Q: What does HSE06 give for LaTaO4 (space group Cmc2_1) (+3% (100) biaxial strain)?
A: The mean atomic volume is 14.3 Å³/atom.
In the lab, unstrained LaTaO4 (Cmc21) shows a volume of 13.70 Å³/atom (diffraction).

Q: What does HSE06 give for ScNaTe2 (space group P-42_1m)?
A: The lowest zone-center optical phonon frequency (negative if imaginary) is -58.31 cm^-1.

Task: estimate the r2SCAN result for CrAs2 (space group C2/m) (+3% uniaxial deformation along [001]).
Answer: mean atomic volume 15.4 Å³/atom

Task: estimate the PBEsol+DMFT result for NiWO4 (space group P2/c) (+3% biaxial strain in the (100) plane, other dimensions held) (remark: not the ground state).
Answer: theoretical energy band gap 3.44 eV
When unstrained NiWO4 (monoclinic wolframite, P2/c) is measured, the band gap is 3.0 eV (powder, 300 K, optical absorption).

Task: estimate the r2SCAN result for hexagonal ZrO (space group P-62m) (remark: without LO-TO splitting).
Answer: maximum zone-center phonon frequency (no LO-TO splitting) 529 cm^-1

Task: estimate the LDA result for AgSn2Sb (space group R-3m).
Answer: formation energy from the elements 0.04 eV atom⁻¹

Task: estimate the r2SCAN+SOC result for TiV2RuN2 (space group Imm2).
Answer: density of electronic states g(E) within roughly 0.2 eV on either side of the Fermi level 0.589 states/eV per atom

Task: estimate the PBEsol result for AlGaSe5 (space group I-4).
Answer: theoretical energy band gap 1.62 eV